DFT results

tetragonal iron niobium oxide FeNbO$_{4}$ (No. 109)
functional: r²SCAN
largest atomic moment: 3.87 μB
magnetisation: 0.00 T
lead of parallel spins over the best other order: -122 meV per magnetic atom

tetragonal technetium silicide Tc$_{2}$Si (No. 139)
functional: r²SCAN
mean energy of a set of vacancies: 1.78 eV

monoclinic Lu$_{12}$Sb$_{3}$PO$_{28}$ (No. 12)
functional: r²SCANh
calculated band gap with spin-orbit coupling: 4.55 eV
density: 9.12 g/cm³
energy above competing phases: 54 meV/atom

chromatite (CrCaO$_{4}$)
functional: r²SCAN+rVV10
volume: 13 Å³/atom
lab value: volume = 13.89 Å³/atom (diffraction)

orthorhombic VSCl (No. 59)
functional: HSE06+D3
formation energy: -1.5 eV/atom

cubic Co-Ti-In compound Co$_{2}$TiIn (No. 225)
functional: r²SCAN
density: 8.29 g/cm³
energy above competing phases: -25 meV/atom
cohesive energy: 4.38 eV/atom
states at Fermi level: 0.29 per eV per atom

orthorhombic iron tungsten oxide Fe$_{2}$WO$_{6}$ (No. 60)
functional: r²SCAN
free energy of adsorbed OH: 1.29 eV
overpotential of oxygen evolution: 0.54 V
free energy of the step from OH to O: 1.77 eV
distance from 1.6 eV of the free energy of the step from OH to O: 0.17 eV

tetragonal calcium copper oxide CaCu$_{2}$O$_{4}$ (No. 88)
functional: HSE
calculated least direct gap: 2.31 eV

tetragonal ScNiCa$_{2}$PO$_{3}$ (No. 129)
functional: r²SCAN
formation energy: -2.6 eV/atom

hexagonal lanthanum zinc germanide La$_{2}$Zn$_{6}$Ge$_{3}$ (No. 189)
functional: r²SCAN
formation energy: -0.5 eV/atom

monoclinic Ti-W-Os compound Ti$_{8}$W$_{2}$Os (No. 12)
functional: r²SCAN
bulk modulus: 158 GPa

orthorhombic lanthanum zinc oxide La$_{3}$ZnO (No. 74)
functional: r²SCAN
bulk modulus: 66 GPa

tetragonal scandium iridium gallium boride Sc$_{2}$Ir$_{5}$GaB$_{2}$ (No. 127)
functional: r²SCAN
formation energy: -0.9 eV/atom

KTl(CN)4 (I41/a)
functional: HSE
calculated least direct gap: 7.24 eV
calculated band gap with spin-orbit coupling: 7.10 eV

Nd5Sb4Te (I4/m)
functional: r²SCAN+rVV10
shear modulus: 38 GPa
Young's modulus: 95 GPa

Hf4N (Cmce)
functional: r²SCAN
formation energy: -0.8 eV/atom